Calculated properties

According to r2SCAN, the (010) surface of monoclinic In₄GaAs₂Sb₃ (Cm, No. 8) (film thickness 8.9 Å) has a computed electronic band gap of 1.13 eV.

According to r2SCAN, tetragonal Al (I4/mmm, No. 139) has a volume of 16.0 A^3/atom. In the lab, Al (Fm-3m) shows a volume of 16.60 Å³/atom (diffraction).

At the SCAN level, the point defect Co_Cu in tetragonal BaYCu₂O₅ (P4/mmm, No. 123) (1/8 substitution) (remark: doubtful: it includes the strain energy of another functional's geometry) shows a substitutional energy of -2.31 eV.

According to PBEsol, the neutral point defect V_Zn (site 2 of 2) in orthorhombic CdZn₃S₂Se₂ (Cmm2, No. 35) (32 atoms/cell) has a mean outward NN displacement Δr around the defect of -0.100 Å and a maximum host-atom displacement Δr_max of 0.237 Å.

At the PBE level, the point defect Pb_Al (4-fold site) in monoclinic GaAlO₃ (Cm, No. 8) (dopant: Pb, 25%) (remark: doubtful) shows a net spin magnetic moment per cell of 0.341 Bohr magnetons and a largest on-site spin moment of 0.069 Bohr magnetons.

At the PBE level, the (311) surface of Au (Fm-3m) (11.1 Å film) (remark: doubtful: it includes the strain energy of another functional's geometry) shows a surface energy γ of 0.92 J/m^2. In experiments on Au (Fm-3m), the mean surface energy is 1.41 J/m² (at melting point, in vacuum, zero creep).

According to WC, the neutral point defect W_Al (site 5 of 5) in trigonal WMoAl₁₀ (P312, No. 149) (36 atoms/cell) has a N(E) within ~0.4 eV of EF of 0.253 states/eV per atom.

According to PBE, the (100) surface of tetragonal AlVO₄ (I4̄m2, No. 119) (film thickness 5.5 Å) has an average nearest-neighbor distance of 1.773 Å, a film thickness (nucleus to nucleus) of 5.394 Å and a shortest interatomic contact of 1.602 Å.

According to optB88-vdW, orthorhombic Sb₂Se₃ (Pnma, No. 62) has an average electron effective mass of 0.34 mₑ. Measurements on Sb2Se3 (Pnma) find an electron mass of 2.2 m_e.

At the PET-OMat-S (machine-learned potential) level, the point defect P_Ge in trigonal GeSi₅ (P3̄m1, No. 164) (1/8 substitution) shows a substitutional energy of 0.04 eV.

According to PBEsol, monoclinic WMo₂Ge₄Si₂ (C2/m, No. 12) has an E_form of -0.28 eV atom⁻¹.

According to r2SCAN, the point defect Se_Br in B2 KBr (1/16 substitution) has a substitutional energy of 3.14 eV.

According to PBE, the (001) surface of monoclinic GeSi₃ (C2/m, No. 12) (20.0 Å film with H-terminated surfaces) has an electron affinity (EA) of 3.82 eV.

At the PBEsol level, the neutral point defect V_Se (site 5 of 7) in triclinic Te₂Se₇ (P1, No. 1) (36 atoms/cell) shows a mean outward NN displacement Δr around the defect of -0.052 Å and a maximum host-atom displacement Δr_max of 0.201 Å.

According to vdW-DF-C09, the (010) surface of orthorhombic HfVSi₄ (Amm2, No. 38) (film thickness 3.6 Å) (remark: doubtful: it includes the strain energy of another functional's geometry) has a surface energy γ of 2.38 J/m^2.

At the PBEsol level, orthorhombic HfTiO₄ (Pmn2₁, No. 31) shows a computed lowest direct band-gap energy E_dir of 3.429 eV.

According to PET-OMAD-S (machine-learned potential), a neutral C-on-Si antisite in Si4GeC3 (P-43m) (32-atom cell, from the pure elements) has a formation energy of 3.13 eV.

According to PBE, the (110) surface of RuNiSi2 (P4/mmm) (6.2 Å film) has a work function of 4.72 eV.

At the PBE level, the (110) surface of CuInAl (Fmmm) (4.4 Å film) shows a N(E) within ~0.2 eV of EF of 0.458 states/eV per atom.

According to PBE, tetragonal Ni₂Cu₂Al₃In (I4mm, No. 107) has a volume of 13.7 A^3/atom.

According to optB88-vdW, a nanosheet of monoclinic WReSe₄ (Cm, No. 8) (2L) has a N(E) within ~0.2 eV of EF of 0.400 states/eV per atom.

At the LDA level, tetragonal Zr₂N (P4₂/mnm, No. 136) shows a N(E) within ~0.2 eV of EF of 0.528 states/eV per atom.

According to MEAM (force field), the (100) surface of monoclinic Fe₂CoNi₃ (C2, No. 5) (film thickness 6.1 Å) has a surface energy γ of 1.89 J/m^2.

At the r2SCAN level, the neutral point defect Hᵢ in rhombohedral Hf₂Zr₂TiN₅ (R3m, No. 160) (40 atoms/cell) shows a N(E) within ~0.4 eV of EF of 0.310 states/eV per atom.